DFT results

C6H9FO4 [P212121] (at 4 GPa) was studied in PET-MAD-S 1.6+D3(BJ) (machine-learned potential), where its V/N equals 7.3 Å³ per atom. Experimentally, C6H9FO4 (P212121) at ambient pressure has a volume of 8.98 Å³/atom (150 K, diffraction).

Within CHGNet 0.3.0 (machine-learned potential), NiGeF₄ [Pmn2₁, orthorhombic] is found to have a V/N of 14.3 Å³ per atom.

Within DFT-PBEsol, MnNb4 [C2/m] is found to have a V/N of 16.1 Å³ per atom.

Mg₃SnSi₂O₈ [C2/m, monoclinic] was studied in DFT-r2SCAN, where its V/N equals 12.0 Å³ per atom.

CuHg₂GaS₄ [C2, monoclinic] was studied in DFT-PBEsol, where its V/N equals 21.6 Å³ per atom.

Within DFT-PBEsol, In₃NP₂ [P3m1, trigonal] (-0.8% isotropic strain within the (0001) plane) is found to have a V/N of 21.7 Å³ per atom.

Within MACE-MPA-0 (machine-learned potential), Y₂CoIr₂Pd [C2/m, monoclinic] (remark: not the ground state) is found to have a V/N of 17.9 Å³ per atom.

Within PET-MAD-S 1.6 (machine-learned potential), Mg₄CdS₃Se₂ [R3m, rhombohedral] is found to have a V/N of 19.3 Å³ per atom.

Within DFT-PBEsol, BaPdSn2 [Pnma] is found to have a V/N of 26.0 Å³ per atom.

Ag4SiCSe6 [Pm] was studied in DFT (LDA) (remark: doubtful: it relaxed to a cell whose proportions differ from the given one's by over 8%), where its V/N equals 21.8 Å³ per atom.

Within DFT (LDA), TaIr₂Co [Ama2, orthorhombic] is found to have a V/N of 13.6 Å³ per atom.

Within DFT-PBEsol, LiVTe₂ [P6₃/mmc, hexagonal] is found to have a V/N of 20.9 Å³ per atom.

Au₂CuIn₄ [C2/m, monoclinic] (at 1 GPa) was studied in DFT-r2SCAN, where its V/N equals 20.8 Å³ per atom.

Ta₃VCo₂ [Fmm2, orthorhombic] (+0.5% uniaxial strain parallel to [001]) was studied in optPBE-vdW, where its V/N equals 15.0 Å³ per atom.

CuSbTe2 [Amm2] was studied in DFT-PBEsol, where its V/N equals 24.3 Å³ per atom.

Within DFT-PBEsol, Os₂Rh₅Cu [I4/mmm, tetragonal] is found to have a V/N of 13.4 Å³ per atom.

Within DFT-HSE06, Sr2AuAsO6 [C2/m] (+0.75% biaxial strain in the (010) plane) is found to have a V/N of 13.3 Å³ per atom.

Within DFT-r2SCAN, Ti₂NbCo₈Al [Fmmm, orthorhombic] (+2% isotropic strain within the (001) plane) is found to have a V/N of 11.9 Å³ per atom.

Within DFT-PBEsol, Tl₃MnCl₅ [I4/mcm, tetragonal] is found to have a V/N of 27.2 Å³ per atom.

Within DFT-PBEsol, manganese tetraboride [Pnnm, orthorhombic] (-1.5% uniaxial strain parallel to [001]) is found to have a V/N of 7.0 Å³ per atom. Experimentally, unstrained MnB4 (C2/m) has a volume of 7.33 Å³/atom (diffraction).

beta-MoSi2 [P6222] (+1.6% biaxial strain in the (10-10) plane) was studied in BEEF-vdW, where its V/N equals 13.8 Å³ per atom. In the lab, unstrained MoSi2 (I4/mmm) shows a volume of 13.42 Å³/atom (diffraction).

FeTi₂S₄ [Fd3̄m, cubic] was studied in PET-OMat-S (machine-learned potential), where its V/N equals 17.9 Å³ per atom.

Within MACE-MPA-0 (machine-learned potential), Mg₂Zn₃S₂O₃ [P1, triclinic] is found to have a V/N of 15.3 Å³ per atom.

Within DFT-r2SCAN, Sr₂NaO₂I [R3̄m, rhombohedral] is found to have a V/N of 25.6 Å³ per atom.

Within DFT-r2SCAN, Zr₂VCo₂Cu [C2/m, monoclinic] is found to have a V/N of 14.5 Å³ per atom.

β-acetonitrile (ethanenitrile) (at 4 GPa) was studied in SevenNet-0+D3(BJ) (machine-learned potential), where its V/N equals 7.9 Å³ per atom. In the lab, C2H3N (Cmc21) at ambient pressure shows a volume of 10.74 Å³/atom (206 K, diffraction).

Fe₂ZnSn₄ [R3̄m, rhombohedral] was studied in DFT-r2SCAN (remark: not the ground state), where its V/N equals 20.8 Å³ per atom.

Within r²SCAN+D3(BJ), urea phase IV (CH₄N₂O) (at 0.5 GPa) is found to have a V/N of 7.8 Å³ per atom.

Within MACE-MPA-0 (machine-learned potential), titanium(IV) oxide-II [Pbcn, orthorhombic] is found to have a V/N of 10.6 Å³ per atom. Measurements on TiO2 (P42/mnm) find a volume of 10.40 Å³/atom (diffraction).

Hf₅Zn₃ [P4/mmm, tetragonal] (-1% isotropic strain within the (001) plane) was studied in MACE-MPA-0 (machine-learned potential), where its V/N equals 19.2 Å³ per atom.

Within MACE-MPA-0 (machine-learned potential), MgCdZnS₃ [P6₃mc, hexagonal] is found to have a V/N of 23.2 Å³ per atom.

Sr₂HfSnS₆ [P4mm, tetragonal] was studied in SevenNet-0 (machine-learned potential), where its V/N equals 27.1 Å³ per atom.